crystal; symmetry; system; theory; magnetic moment per atom [μB per atom]; measured
Pd3Fe; Pm-3m; on the lattice of Ni3Fe; BLYP; 1.0; unstrained Pd3Fe (Cu3Au type, Pm-3m): saturation moment per atom = 1.1 μB (polycrystal, atomically ordered, extrapolated to 0 K, magnetisation)
nickel titanium oxide (NiTiO3); R3c; -1% biaxial strain in the (0001) plane; r2SCAN; 0.0; unstrained NiTiO3 (R-3): saturation moment per atom = 0.446 μB (in a saturating field, 1.5 K, pulsed-field magnetisation)
La2Mn2O7; Fd-3m; on the lattice of Y2Mn2O7; PBEsol; 0.5; -
CuZn3O4; C2/m; -1.5% biaxial strain in the (001) plane, other dimensions held; r2SCAN; 0.1; -